DFT results

According to PBEsol, B2 CsCl (+1% (111) biaxial strain) (remark: without LO-TO splitting) has a highest zone-center phonon of 97 cm-1. Experiment gives CsCl (Pm-3m) a highest zone-centre phonon of 101 cm⁻¹ (film, far-infrared transmission). According to PBE+U, monoclinic MnLiSi$_2$O$_6$ (space group C2/c) has a largest spin moment on one atom of 3.880 μB. According to LDA, gamma-GeTe (space group Pnma) (remark: doubtful) has a volume of 25 Å³/atom. As measured, GeTe (Fm-3m) has a volume of 27.16 Å³/atom (diffraction). At the LDA level, orthorhombic Ta$_2$O$_5$ (space group Pbam) shows a volume of 17 Å³/atom. As measured, Ta2O5 (Pmmm) has a volume of 12.73 Å³/atom (diffraction). At the PET-OMat-S (machine-learned potential) level, trigonal MoSi$_2$C$_3$ (space group P3m1) (+1.5% (0001) biaxial strain, out-of-plane dimension fixed) shows an energy relative to the unstrained cell of 7.479 meV/atom and a mean in-plane stress, positive in tension of 6.633 GPa. According to PET-OMat-S (machine-learned potential), monoclinic Ti$_4$ScHf$_3$Si$_8$ (space group Pm) (remark: without LO-TO splitting) has a highest zone-center phonon of 414 cm-1. According to HSE06, PbBr2 (space group Cmce) (-1% biaxial strain in the (001) plane) has a calculated smallest direct gap of 3.453 eV. Experiment gives unstrained PbBr2 (Pnma) an optical gap of 3.93 eV (8 K, two-photon excitation spectroscopy). At the PBEsol level, rhombohedral NbRuN$_2$ (space group R$\bar{3}$m) shows a calculated band gap of 0.0 eV. According to PBE, tetragonal ordered Mo$_{0.5}$W$_{0.5}$O$_3$ (space group P4mm) (-2.4% [110] uniaxial strain) (remark: doubtful: the cells may differ in a second way, such as a distortion that only some of them made, so their differences needn't come from the stated change) has an electron effective mass of 0.35 m_e. At the r2SCAN level, Ba2ZrHfO6 (space group Fm-3m) shows a volume of 15 Å³/atom. At the HSE06 level, monoclinic Zn$_3$GeO$_4$ (space group Cm) shows a calculated band gap of 1.1 eV. According to SevenNet-l3i5 (machine-learned potential), tetragonal TiZrPb$_2$O$_6$ (space group P4/mmm) (at 9 gigapascals) has a volume of 13 Å³/atom. According to PBE, tetragonal ordered Hf$_{0.5}$Zr$_{0.5}$B (space group P4/mmm) has a resistivity times mean free path, ρλ (in the basal plane) of 7.195 10⁻¹⁶ Ω m² and a resistivity times mean free path, ρλ (along c) of 7.270 10⁻¹⁶ Ω m². According to PBEsol, EuCoPdAl9 (space group P-6m2) has a formation energy of -0.4 eV/atom. According to LDA, tetragonal ordered Ti$_{0.5}$Zr$_{0.5}$C (space group P4/mmm) has a volume of 11 Å³/atom. According to mBJ, cubic Y$_2$Mg$_3$As$_4$ (space group P$\bar{4}$3m) has a hole mass (harmonic mean over directions) of 0.607 m_e. At the PBEsol level, tetragonal Au$_2$Mn (space group I4/mmm) (+3% (001) biaxial strain) shows a volume of 17 Å³/atom. At the SevenNet-0 (machine-learned potential) level, tetragonal Ni$_2$Fe$_3$Mn$_3$ (space group P4mm) shows a bulk modulus of 265 GPa. According to PET-OMat-S (machine-learned potential), cubic Sr$_4$As$_3$ (space group I$\bar{4}$3d) has a volume of 31 Å³/atom. Experimentally, Sr4As3 (Pbam) has a volume of 30.46 Å³/atom (diffraction). At the PBEsol level, Li2PbGeS4 (space group I-42m) shows a volume of 20 Å³/atom. According to PBEsol, hcp La (+0.8% (0001) biaxial strain) has a calculated band gap of 0.0 eV. Measurements on unstrained La (phase not stated) find a band gap of 0 eV (a metal, no gap). At the PBEsol level, Ni3Cu4 (space group C2/m) (+0.5% uniaxial strain along [010]) shows a lattice constant a of 8.250 Å, a lattice constant b of 2.501 Å, a lattice constant c of 7.463 Å, a density of 9.325 g/cm³, a mean distance to the nearest neighbour of 2.463 Å and a shortest distance from Ni to its first shell of neighbours of 2.439 Å. At the PBEsol level, Ge (space group Ia-3) shows a volume of 21 Å³/atom. In the lab, Ge (Fd-3m) shows a volume of 22.63 Å³/atom (298 K, diffraction). According to MACE-MPA-0 (machine-learned potential), rhombohedral AlNb$_4$N$_5$ (space group R$\bar{3}$m) has an elastic constant C44 of 148.1 GPa. According to r2SCAN, monoclinic In$_2$GeSiO$_7$ (space group Cm) (+1.5% (001) biaxial strain) has an electron effective mass of 0.32 m_e. According to PBEsol, a 2D sheet of GeSe (+1.5% uniaxial strain along the shortest lattice vector) has a lowest optical phonon at the zone centre (negative if imaginary) of 47.11 cm⁻¹. At the LDA level, cubic InCdGe (space group F$\bar{4}$3m) shows a formation energy of 0.1 eV/atom. According to r2SCAN, cubic Ag$_3$SbO$_3$ (space group I$\bar{4}$3m) (remark: doubtful: it includes the strain energy of another functional's geometry) has a formation energy of -0.6 eV/atom. At the revTPSS level, rhombohedral Al$_4$C$_2$Ge (space group R3m) (at 8 gigapascals) shows a density of states within about 0.2 eV of the Fermi level of 0.269 states/eV per atom. At the PBEsol level, willemite-II Si$_3$N$_4$ shows a volume of 10 Å³/atom. Experiment gives Si3N4 (P63/m) a volume of 10.42 Å³/atom (diffraction). At the PBE level, tetragonal Ga$_2$Pt$_2$Y (space group I4/mmm) (-1.5% (110) biaxial strain) shows a strain normal to the (110) plane of 3.136 %. According to PBEsol, rhombohedral ordered ZnSe$_{0.5}$Te$_{0.5}$ (space group R3m) has a calculated smallest direct gap of 0.536 eV. As measured, ZnSe0.5Te0.5 (alloy, F-43m) has a band gap of 2.12 eV.